Within MACE-MPA-0 (machine-learned potential), orthorhombic alumina [Pna2_1, orthorhombic] is found to have a ΔE_f of -3.15 eV atom⁻¹. When Al2O3 (Pna21) is measured, the formation enthalpy is -1666.5 kJ/mol, or -3.4544 eV/atom (κ, 298 K). monoclinic Mg3MnGe2O8 [P2_1/c, monoclinic] was studied in PBE+U, where its atomic volume equals 11.6 Å³ per atom. Within r²SCAN, tetragonal CsRbMn2F8 [P4/nmm, tetragonal] is found to have a maximum spin magnetic moment on a single atom of 3.780 Bohr magnetons. Within EAM (force field), hexagonal Co2AgCu [P-6m2, hexagonal] is found to have an elastic stiffness constant C44 of 41.32 GPa, a ν_H of 0.357, a polycrystalline longitudinal elastic wave velocity v_l of 4.655 km s⁻¹, a transverse wave speed c_T in a polycrystalline solid of 2.194 km s⁻¹ and a Debye temperature from elastic wave velocities of 312.4 K. Within PBEsol+D3(BJ), alpha-lithium gallate is found to have a hole effective mass m_h* harmonically averaged over directions of 1.477 mₑ. orthorhombic HfTiV2Si4 [Pmmm, orthorhombic] was studied in PBEsol, where its atomic volume equals 14.1 Å³ per atom. Within LDA, ScAlO3 [R3m] is found to have a hole effective mass m_h* harmonically averaged over directions of 1.140 mₑ. trigonal VNbC [P3m1, trigonal] was studied in PET-OMat-S (machine-learned potential), where its lowest optical phonon frequency at Γ (imaginary shown as negative) equals 183.4 cm^-1. Within PBE+D3, monoclinic Sn2Ge3SiN8 [C2, monoclinic] (remark: doubtful: it includes the strain energy of another functional's geometry) is found to have a ΔE_f of -0.04 eV atom⁻¹. rhombohedral Al2NP [R3m, rhombohedral] (uniaxially strained by +1% along [1-100]) was studied in PET-MAD-S 1.6 (machine-learned potential), where its atomic volume equals 15.0 Å³ per atom. Within PET-OMat-S (machine-learned potential), tetragonal Zr8N5 [P-4m2, tetragonal] (remark: without LO-TO splitting) is found to have a maximum zone-center phonon frequency (no LO-TO splitting) of 528 cm^-1. tetragonal magnesium hydride (at a pressure of 16 GPa) was studied in PBE+D4, where its hole effective mass m_h* harmonically averaged over directions equals 0.896 mₑ. fcc palladium (-1% (001) biaxial strain) was studied in PBEsol, where its D_calc equals 12.22 g/cm^3, its mean nearest-neighbour distance equals 2.713 angstrom, its shortest Pd–X distance (X in the first shell) equals 2.713 angstrom, its maximum first-shell bond length around palladium equals 2.747 angstrom and its strain component in the direction normal to (001) equals 1.458 %. As measured, unstrained Pd (Fm-3m) has a density of 12.02 g/cm³ (at STP). Within PBE, tetragonal Ta2Co [I4/mcm, tetragonal] (+1% (001) biaxial strain) is found to have a cell length a of 6.187 angstrom, a unit cell dimension c of 4.937 angstrom, a D_calc of 14.79 g/cm^3, a mean nearest-neighbour distance of 2.576 angstrom, a shortest Co–X distance (X in the first shell) of 2.469 angstrom and a maximum first-shell bond length around cobalt of 2.630 angstrom. Experimentally, unstrained Ta2Co (I4/mcm) has a = 6.116, c = 4.969 Å (diffraction). Within PBEsol, tetragonal AuAgCu2 [P4/mmm, tetragonal] is found to have a ΔE_f of 0.00 eV atom⁻¹. Fe5Rh4Ni [P4/m] was studied in AM05, where its near-Fermi-level density of states (DOS, window half-width ≈ 0.2 eV) equals 1.188 states/eV per atom, its spin polarization around the Fermi energy equals -80.01 % and its maximum spin magnetic moment on a single atom equals 3.161 Bohr magnetons.